Simulation summary

- Ti2Au2AlIn [P-4m2]: PBEsol (remark: without LO-TO splitting) highest zone-center phonon frequency 292 cm⁻¹
- half-Heusler YNiBi [F-43m]: optB88-vdW (remark: without LO-TO splitting) highest zone-center phonon frequency 181 cm⁻¹
- Ni₂Nb [I4/mmm, no. 139]: PBEsol (remark: without LO-TO splitting) highest zone-center phonon frequency 243 cm⁻¹
- alpha-quartz SiO₂: PBEsol (remark: without LO-TO splitting) highest zone-center phonon frequency 1140 cm⁻¹ [measured: highest zone-centre phonon = 1157 cm⁻¹ (1.5 K, infrared reflectivity fit)]
- Sr2TiBiSe6 [R-3]: MACE-MPA-0 (machine-learned potential) (remark: without LO-TO splitting) highest zone-center phonon frequency 199 cm⁻¹
- Hf₃Y₄Si₃O₁₈ [Cm, no. 8]: MACE-MPA-0 (machine-learned potential) (remark: without LO-TO splitting) highest zone-center phonon frequency 997 cm⁻¹
- SnS₂ [P2₁/c, no. 14]: rVV10 (remark: without LO-TO splitting) highest zone-center phonon frequency 361 cm⁻¹ [measured: SnS2 (P-3m1): highest zone-centre phonon = 339 cm⁻¹ (single crystal, room-temperature far-infrared reflectivity)]
- MnCdSe₂ [R3m, no. 160]: PBEsol (remark: not the ground state; without LO-TO splitting) highest zone-center phonon frequency 215 cm⁻¹